Compound & Space group & Case & observed & Theory & Remark & Calculated direct gap E$_g$,dir [eV] \\
\hline
rhombohedral CdAl$_4$P$_4$Te & R3m & +1% [11$\bar{2}$0] uniaxial strain & - & HSE06 & - & 1.575 \\
epsilon-FeSi & P2$_1$3 & +1% biaxial strain parallel to (001) & unstrained FeSi (cubic FeSi (B20), P213): smallest direct gap = 0.07 eV (single crystal, 7 K, spectroscopic ellipsometry) & HSE12 & doubtful: the k-points may have missed a band edge, or a crossing of bands & 2.006 \\